DFT results

Formula  Symmetry  Case  Theory  Remark  Result  experimental value
orthorhombic SrCd<sub>2</sub>O<sub>3</sub>  Cmmm  same cell size and shape as SrMn<sub>2</sub>O<sub>3</sub>  PBEsol  -  nearest-neighbor distance averaged over all atoms 2.054 angstrom; average distance from the Cd site to its 4 nearest neighbors 2.028 angstrom  -
trigonal K<sub>2</sub>AuCl<sub>3</sub>  P-3m1  -  PBEsol  -  calculated VBM–CBM gap 1.30 eV  -
Mo2Fe2N  P4/mmm  -  PBEsol  -  ΔE<sub>f</sub> -0.10 eV atom⁻¹  -
tetragonal BaPbSn<sub>2</sub>O<sub>6</sub>  P4/mmm  [100], [001] shear strain component = +2.4%  HSE06@PBE  -  calculated minimum direct band gap 3.580 eV  -
rhombohedral ferric oxide (Fe<sub>2</sub>O<sub>3</sub>)  R-3c  (10-10)-plane biaxial strain: +1%  PBEsol  -  volume per atom 8.5 Å³/atom  unstrained Fe2O3 (C2/c): volume 10.07 Å³/atom (293 K, diffraction)
NaCl-type iron mononitride  -  -  PBE  not the ground state; doubtful  magnetic moment per atom 1.06 μB/atom  -
Co4GeSi3  R3  -3% biaxial strain in the (10-10) plane  GFN1-xTB (tight binding)  -  volume per atom 11.3 Å³/atom  -
tetragonal AgAlSn  I4mm  -  PBEsol  -  ΔE<sub>f</sub> 0.05 eV atom⁻¹  -
tetragonal MgMnSe<sub>2</sub>  P-4m2  P = 1.5 GPa  r²SCAN  -  volume per atom 24.9 Å³/atom  -
vanadium disulfide (VS<sub>2</sub>)  -  2D sheet  PBEsol  -  lowest zone-centre optic mode frequency (negative when imaginary) 207.3 cm^-1  -
BeZnO2  P3m1  -0.75% biaxial strain in the (0001) plane  GW (G0W0@PBE)  -  calculated minimum direct band gap 4.017 eV  -
trigonal SrMg<sub>2</sub>P<sub>2</sub>  P-3m1  -  PBE  -  calculated minimum direct band gap 2.171 eV  -